1. BaS3 (P-421m): HSE06 hybrid DFT computed direct gap Eg^dir 2.47 eV [expt.: BaS3 (P-421m): optical gap = 2.6 eV (give or take 0.1, at room temperature, from a Tauc plot of transmittance, on a polycrystalline film)]